Computed values

When WS2 (P6_3mc) is calculated with HISS+SOC, the calculated bandgap energy is 0.00 eV. Experiment gives WS2 (P63/mmc) a band gap of 1.35 eV (indirect, bulk). We ran DFT-HSE06 on Nb3VSi2C2 (P3m1) and found that its calculated bandgap energy is 0.00 eV. We ran TASK on Sr2AuBiO6 (C2/m) (biaxially strained by -0.8% in the (010) plane) and found that its calculated bandgap energy is 2.03 eV. When In3Al3N2Sb4 (P3m1) is calculated with DFT-PBEsol, the calculated bandgap energy is 0.00 eV. When Ti2NbIn (P4/mmm) is calculated with DFT-HSE06, the calculated bandgap energy is 0.00 eV. When Y2Sc2AlN5 (Immm) is calculated with DFT-HSE06, the calculated bandgap energy is 1.33 eV. When Li2Ba2ZrS5 (C2/m) (+1% equibiaxial strain in (001), other strain components zero) is calculated with TASK, the calculated bandgap energy is 2.02 eV. We ran GW (G0W0 from r2SCAN) on ordered Ga0.2Al0.8N (I4/m) and found that its calculated bandgap energy is 5.17 eV. We ran SOGGA11-X on GeSi5 (Imm2) (uniaxial [010] strain of -2.25%, laterally clamped) and found that its calculated bandgap energy is 2.50 eV. We ran HISS+SOC on MgZr2Al (I4/mmm) and found that its calculated bandgap energy is 0.00 eV. We ran DFT-HSE06 on Ru2NiAl3 (P4/mmm) (on the lattice of Ru2RhAl3) and found that its calculated bandgap energy is 0.00 eV. When Cu2AgSbTe4 (C2/m) is calculated with DFT-r2SCAN, the calculated bandgap energy is 0.00 eV. When BaHfAs2O8 (C2/m) (keeping the BaHfP2O8 lattice) is calculated with r2SCAN+D3(BJ), the calculated bandgap energy is 5.00 eV. When ZrTiV2Si2 (P4mm) (on the lattice of ZrTiTa2Si2) is calculated with r2SCAN-L, the calculated bandgap energy is 0.00 eV. When AlB2-type VB2 (P6/mmm) (-1.5% [0001] uniaxial strain) is calculated with DFT-PBEsol, the calculated bandgap energy is 0.00 eV. As measured, unstrained VB2 (P6/mmm) has a band gap of 0 eV (a metal, no gap). When InGaAlN3 (P3m1) is calculated with DFT-HSE06, the calculated bandgap energy is 1.95 eV. We ran DFT-HSE06 on CaCu2 (Imma) and found that its calculated bandgap energy is 0.00 eV. When La2LuO3 (P-3m1) is calculated with DFT-PBEsol, the calculated bandgap energy is 0.00 eV. When CuBiW2O8 (P1) is calculated with HSEsol, the calculated bandgap energy is 2.51 eV. When CuBiW2O8 (P1) is measured, the band gap is 1.8 eV (powder, UV-visible absorption). When AuAg (P4/nmm) is calculated with DFT-HSE06, the calculated bandgap energy is 0.00 eV. When Ga3Bi3TeSe5 (Cm) is calculated with GW (G0W0 from HSE06), the calculated bandgap energy is 0.33 eV. We ran HSE06@PBE on Li2O (Fm-3m) and found that its calculated bandgap energy is 6.67 eV. As measured, Li2O (Fm-3m) has a band gap of 8.0 eV (single crystal). When Hg3SeTe2 (P-4m2) is calculated with DFT-HSE06, the calculated bandgap energy is 0.00 eV. When Rb2PdH4 (P4_2/mnm) is calculated with DFT-HSE06, the calculated bandgap energy is 4.33 eV.